{"formula": "Mg3CdZn2O6", "sg": "Cm", "case": "-3% uniaxial strain along [010]", "xc": "MACE-MPA-0 (machine-learned potential)", "atomic volume [Å³ per atom]": 12.8}
{"formula": "Br2Cl3F3", "sg": "Cm", "case": "-1.2% uniaxial strain along [010]", "xc": "PBE+D3(BJ)", "energy difference ΔE with respect to the unstrained lattice [meV per atom]": 0.401, "uniaxial normal stress (compression negative) [GPa]": -0.173}
{"formula": "rock-salt CsCl", "sg": "Fm-3m", "case": "at 6 GPa", "xc": "HSE06@PBE", "calculated energy band gap [eV]": 5.94, "experimental value": "CsCl (Pm-3m) at ambient pressure: band gap = 8.3 eV"}
{"formula": "Nb7Co6B2C6", "sg": "P6/m", "xc": "DFT-PBE", "magnetic moment [μB per atom]": 0.04}